Sb4As3I3 [Cm] by PBE+D3(BJ) => shortest I–neighbor distance in the first coordination shell 3.048 Å, maximum first-shell bond length around iodine 3.638 Å
Ge5SiN8 [F-43m] by DFT (LDA) => reciprocal of the direction-averaged inverse hole effective mass 0.709 m0
cubic Ni4PdZr [F-43m] by DFT-r2SCAN (remark: doubtful: it includes the strain energy of another functional's geometry) => ΔEf -0.4 eV/atom
hexagonal tungsten disulfide [P63/mmc] by PBE0 => computed smallest valence-to-conduction band gap at the same k-point 3.013 eV [experiment: smallest direct gap 1.97 eV (roughly, as the A exciton's energy, at an unstated temperature, by spectroscopic ellipsometry, on exfoliated multilayer flakes)]
cubic BaO6PbSrZr [F-43m] by DFT-PBEsol (remark: doubtful) => reciprocal of the direction-averaged inverse hole effective mass 1.243 m0
antiperovskite rubidium auride oxide by DFT-PBE (remark: doubtful: the gap is so narrow that the bands may be crossed or inverted) => computed bandgap energy 0.1 eV
rhombohedral ordered Ga0.5Al0.5P [R3m] by DFT (LDA) (remark: without LO-TO splitting) => ω_max(Γ) 447 1/cm
Ca2Pb3Ga3 [P-4m2] by PET-MAD-S 1.6 (machine-learned potential) => minimum optical phonon frequency ω_min at the Γ point (imaginary modes negative) 24.01 1/cm
W2SeTe3 [P3m1], at 3 GPa by HSE06@PBE => computed bandgap energy 0.9 eV
Li2Co6Pd2In3 [P63/mmc] by DFT-PBE => mean atomic volume 15 Å3/atom
SnGe [P3m1], -2% biaxial strain in the (0001) plane by DFT-r2SCAN => lattice strain Δd/d0 of the (0001) planes 0.740 %
rhombohedral bismuth chromite [R32], -2% uniaxial strain along [0001] by PET-OMat-S (machine-learned potential) => minimum optical phonon frequency ω_min at the Γ point (imaginary modes negative) 102.0 1/cm